| compound | symmetry | case | experiment | method | remark | result |
|---|---|---|---|---|---|---|
| B₅AlP₅As | P3m1 | - | - | DFT-PBEsol | - | density of states within about 0.4 eV of the Fermi level 0.135 states/eV per atom |
| Rh4Ni | R-3m | - | - | hybrid DFT (HSE06) | - | magnetic moment 0.33 μB/atom |
| Mg₂ZrSnO₆ | R3 | - | - | WC | doubtful | hole mass (harmonic mean over directions) 2.864 m_e |
| PtNi₃S₆ | R3 | - | - | r2SCAN+rVV10 | - | volume 15.3 Å³/atom |
| Cs₄Ca₂Cl₄IBr₃ | Amm2 | -0.5% [010] uniaxial strain | - | DFT-PBEsol | - | volume 37.1 Å³/atom |
| K₂MgH₄ | I4/mmm | - | volume = 15.82 Å³/atom (diffraction) | DFT (LDA) | - | volume 14.4 Å³/atom |
| LiTa₃O₈ | P2₁/c | - | - | DFT-PBEsol | - | calculated smallest direct gap 3.743 eV |
| Sn₄CGe₃ | P3m1 | +1.8% [0001]/[11̄00] shear strain | - | DFT-PBEsol | doubtful | density of states within about 0.2 eV of the Fermi level 0.266 states/eV per atom |